Computed values

When Y6Ga6Se2S (C2/m) is calculated with PET-MAD-S 1.6 (machine-learned potential), the isotropic shear modulus μ (Hill approximation) is 46.26 GPa, the aggregate Young's modulus Y (VRH) is 114.6 GPa, the max. Γ phonon freq. (computed cell) is 272.2 cm-1, the ΔE_mix vs. R-3m Y2Ga2Se and R-3m Y2Ga2S is 3.347 meV/atom, the isotropic Poisson ratio (VRH) is 0.239 and the polycrystalline longitudinal elastic wave velocity vl is 4.841 km s⁻¹.
We ran SevenNet-l3i5 (machine-learned potential) on As1 Ga1 In1 Sb1 (P3m1, trigonal) and found that its isotropic shear modulus μ (Hill approximation) is 19.42 GPa, its aggregate Young's modulus Y (VRH) is 50.50 GPa, its stiffness matrix element C11 is 68.02 GPa, its stiffness matrix element C12 is 27.70 GPa, its stiffness matrix element C13 is 28.42 GPa and its stiffness matrix element C33 is 74.56 GPa.
We ran PET-MAD-S 1.6 (machine-learned potential) on scandium indium chromium oxide (ScIn3Cr2O12) (Amm2, orthorhombic) and found that its isotropic shear modulus μ (Hill approximation) is 50.89 GPa, its aggregate Young's modulus Y (VRH) is 137.3 GPa, its max. Γ phonon freq. (computed cell) is 976.7 cm-1, its ΔE_mix vs. I-42m In2CrO6 and I-42m Sc2CrO6 is 6.342 meV/atom, its isotropic Poisson ratio (VRH) is 0.349 and its polycrystalline longitudinal elastic wave velocity vl is 6.474 km s⁻¹.
When titanium niobium molybdenum carbide (Ti2NbMoC4) (R-3m, rhombohedral) is calculated with PET-OMAD-S (machine-learned potential), the isotropic shear modulus μ (Hill approximation) is 157.4 GPa, the aggregate Young's modulus Y (VRH) is 394.8 GPa, the stiffness matrix element C11 is 472.8 GPa, the stiffness matrix element C12 is 144.1 GPa, the stiffness matrix element C13 is 183.2 GPa and the stiffness matrix element C33 is 439.5 GPa.
When Ag1 Al12 Cu4 Ir1 Pt2 (Cm, monoclinic) is calculated with SevenNet-l3i5 (machine-learned potential), the isotropic shear modulus μ (Hill approximation) is 25.90 GPa, the aggregate Young's modulus Y (VRH) is 72.15 GPa, the max. Γ phonon freq. (computed cell) is 370.7 cm-1, the ΔE_mix vs. P3m1 PtAgCu2Al6 and P3m1 PtIrCu2Al6 is -5.655 meV/atom, the isotropic Poisson ratio (VRH) is 0.393 and the polycrystalline longitudinal elastic wave velocity vl is 4.695 km s⁻¹.
When the Au-Ag-Sn compound Au3AgSn3 (R-3, rhombohedral) is calculated with PET-OMat-S (machine-learned potential), the isotropic shear modulus μ (Hill approximation) is 9.59 GPa, the aggregate Young's modulus Y (VRH) is 27.12 GPa, the stiffness matrix element C11 is 73.92 GPa, the stiffness matrix element C12 is 54.97 GPa, the stiffness matrix element C13 is 33.09 GPa and the stiffness matrix element C33 is 79.52 GPa.
When magnesium rhodium carbide (Mg2Rh6C) (Fm-3m, cubic) is calculated with PET-OMat-S (machine-learned potential), the isotropic shear modulus μ (Hill approximation) is 98.52 GPa, the aggregate Young's modulus Y (VRH) is 252.0 GPa, the stiffness matrix element C11 is 322.4 GPa, the stiffness matrix element C12 is 123.5 GPa, the stiffness matrix element C44 is 97.92 GPa and the isotropic Poisson ratio (VRH) is 0.279.
We ran SevenNet-0 (machine-learned potential) on As4 Ga5 P1 (Imm2, orthorhombic) and found that its isotropic shear modulus μ (Hill approximation) is 28.10 GPa, its aggregate Young's modulus Y (VRH) is 73.31 GPa, its isotropic Poisson ratio (VRH) is 0.304, its Vickers hardness (empirical model) is 4.244 GPa, its polycrystalline longitudinal elastic wave velocity vl is 4.524 km s⁻¹ and its transverse elastic wave velocity in the polycrystal is 2.400 km s⁻¹.
We ran MACE-MPA-0 (machine-learned potential) on Sc2ZnAl3 (P63/mmc) and found that its isotropic shear modulus μ (Hill approximation) is 64.64 GPa, its aggregate Young's modulus Y (VRH) is 157.0 GPa, its stiffness matrix element C11 is 180.3 GPa, its stiffness matrix element C12 is 43.17 GPa, its stiffness matrix element C13 is 50.17 GPa and its stiffness matrix element C33 is 176.3 GPa.
When the Ru-Pt compound Ru5Pt (P-6m2, hexagonal) is calculated with PET-OMAD-S (machine-learned potential), the isotropic shear modulus μ (Hill approximation) is 155.9 GPa, the aggregate Young's modulus Y (VRH) is 400.3 GPa, the stiffness matrix element C11 is 546.3 GPa, the stiffness matrix element C12 is 186.6 GPa, the stiffness matrix element C13 is 187.2 GPa and the stiffness matrix element C33 is 559.9 GPa.
When La5YAs6 (C2/m) is calculated with PET-OMAD-S (machine-learned potential), the isotropic shear modulus μ (Hill approximation) is 19.59 GPa, the aggregate Young's modulus Y (VRH) is 53.98 GPa, the isotropic Poisson ratio (VRH) is 0.378, the polycrystalline longitudinal elastic wave velocity vl is 4.063 km s⁻¹, the transverse elastic wave velocity in the polycrystal is 1.799 km s⁻¹ and the Debye temperature ΘD from the average sound velocity is 198.6 K.
We ran PET-OMAD-S (machine-learned potential) on the Pt-Pd-Bi compound Pt2Pd8Bi (C2/m, monoclinic) and found that its isotropic shear modulus μ (Hill approximation) is 43.77 GPa, its aggregate Young's modulus Y (VRH) is 121.7 GPa, its isotropic Poisson ratio (VRH) is 0.390, its polycrystalline longitudinal elastic wave velocity vl is 4.126 km s⁻¹, its transverse elastic wave velocity in the polycrystal is 1.752 km s⁻¹ and its Debye temperature ΘD from the average sound velocity is 237.2 K.
We ran PET-MAD-S 1.6 (machine-learned potential) on Ag1 As1 Li2 Se4 (I-42m, tetragonal) and found that its isotropic shear modulus μ (Hill approximation) is 12.06 GPa, its aggregate Young's modulus Y (VRH) is 32.30 GPa, its stiffness matrix element C11 is 48.02 GPa, its stiffness matrix element C12 is 32.92 GPa, its stiffness matrix element C13 is 26.65 GPa and its stiffness matrix element C33 is 38.10 GPa.
When indium antimonide (InSb) is calculated with r2SCAN, the isotropic shear modulus μ (Hill approximation) is 21.76 GPa, the aggregate Young's modulus Y (VRH) is 55.79 GPa, the stiffness matrix element C11 is 62.19 GPa, the stiffness matrix element C12 is 32.88 GPa, the stiffness matrix element C44 is 28.37 GPa and the isotropic Poisson ratio (VRH) is 0.282. In experiments on it, the shear modulus is 24.2 GPa (zincblende, isotropic polycrystal average), the Young's modulus is 61.9 GPa (zincblende, isotropic polycrystal average), the C11 is 67 GPa (single crystal, 298 K), the C12 is 36.45 GPa (single crystal, 300 K), the C44 is 30.2 GPa (cubic, single crystal, 298 K) and the Poisson's ratio is 0.27 (sphalerite).
When As2 Sn2 Te5 (P-3m1, trigonal) is calculated with rVV10, the isotropic shear modulus μ (Hill approximation) is 25.10 GPa, the aggregate Young's modulus Y (VRH) is 62.38 GPa, the stiffness matrix element C11 is 80.16 GPa and the stiffness matrix element C12 is 20.53 GPa.
We ran PBEsol on iridium nickel silver oxide (IrNi2AgO6) (R3, rhombohedral) (remark: doubtful) and found that its isotropic shear modulus μ (Hill approximation) is 36.18 GPa, its aggregate Young's modulus Y (VRH) is 100.9 GPa, its stiffness matrix element C11 is 267.0 GPa, its stiffness matrix element C12 is 149.8 GPa, its stiffness matrix element C13 is 117.7 GPa and its stiffness matrix element C33 is 178.3 GPa.
When La1 O2 Te1 Y1 (I4mm, tetragonal) is calculated with SevenNet-l3i5 (machine-learned potential), the isotropic shear modulus μ (Hill approximation) is 24.98 GPa, the aggregate Young's modulus Y (VRH) is 66.33 GPa, the stiffness matrix element C11 is 138.2 GPa, the stiffness matrix element C12 is 49.19 GPa, the stiffness matrix element C13 is 32.29 GPa and the stiffness matrix element C33 is 90.94 GPa.
We ran MACE-MPA-0 (machine-learned potential) on CoNi4 (I4/m) and found that its isotropic shear modulus μ (Hill approximation) is 106.0 GPa, its aggregate Young's modulus Y (VRH) is 273.9 GPa, its stiffness matrix element C11 is 337.7 GPa, its stiffness matrix element C12 is 148.1 GPa, its stiffness matrix element C13 is 174.1 GPa and its stiffness matrix element C33 is 305.8 GPa.
We ran r2SCAN on GaAl3P3Bi (R3m) and found that its isotropic shear modulus μ (Hill approximation) is 43.65 GPa, its aggregate Young's modulus Y (VRH) is 109.5 GPa, its stiffness matrix element C11 is 139.2 GPa, its stiffness matrix element C12 is 44.80 GPa, its stiffness matrix element C13 is 37.97 GPa and its stiffness matrix element C33 is 147.9 GPa.
When Cr2Rh3Pt4 (C2/m) is calculated with SevenNet-0 (machine-learned potential) (remark: not the ground state), the isotropic shear modulus μ (Hill approximation) is 53.38 GPa, the aggregate Young's modulus Y (VRH) is 148.3 GPa, the isotropic Poisson ratio (VRH) is 0.389, the polycrystalline longitudinal elastic wave velocity vl is 4.409 km s⁻¹, the transverse elastic wave velocity in the polycrystal is 1.878 km s⁻¹ and the Debye temperature ΘD from the average sound velocity is 258.9 K.
When Fe4 Os1 Ru3 Sn4 Zr4 (P-43m, cubic) is calculated with PET-OMat-S (machine-learned potential), the isotropic shear modulus μ (Hill approximation) is 93.01 GPa, the aggregate Young's modulus Y (VRH) is 235.8 GPa, the stiffness matrix element C11 is 291.5 GPa, the stiffness matrix element C12 is 108.2 GPa, the stiffness matrix element C44 is 93.93 GPa and the max. Γ phonon freq. (computed cell) is 254.8 cm-1.
We ran SevenNet-0 (machine-learned potential) on Cd2 Ge1 P4 Si1 (I-4, tetragonal) and found that its isotropic shear modulus μ (Hill approximation) is 21.24 GPa, its aggregate Young's modulus Y (VRH) is 57.31 GPa, its max. Γ phonon freq. (computed cell) is 397.7 cm-1, its ΔE_mix vs. I-42d CdSiP2 and I-42d CdGeP2 is 0.751 meV/atom, its isotropic Poisson ratio (VRH) is 0.349 and its polycrystalline longitudinal elastic wave velocity vl is 4.695 km s⁻¹.
When the Ba-La-Co compound BaLa2Co (R-3m, rhombohedral) is calculated with PET-OMat-S (machine-learned potential), the isotropic shear modulus μ (Hill approximation) is 7.68 GPa, the aggregate Young's modulus Y (VRH) is 20.10 GPa, the stiffness matrix element C11 is 38.84 GPa, the stiffness matrix element C12 is 14.83 GPa, the stiffness matrix element C13 is 7.36 GPa and the stiffness matrix element C33 is 26.47 GPa.
When monoclinic Ag2CO3 is calculated with SevenNet-0 (machine-learned potential), the isotropic shear modulus μ (Hill approximation) is 11.01 GPa, the aggregate Young's modulus Y (VRH) is 30.34 GPa, the isotropic Poisson ratio (VRH) is 0.377, the polycrystalline longitudinal elastic wave velocity vl is 3.147 km s⁻¹, the transverse elastic wave velocity in the polycrystal is 1.397 km s⁻¹ and the Debye temperature ΘD from the average sound velocity is 197.0 K.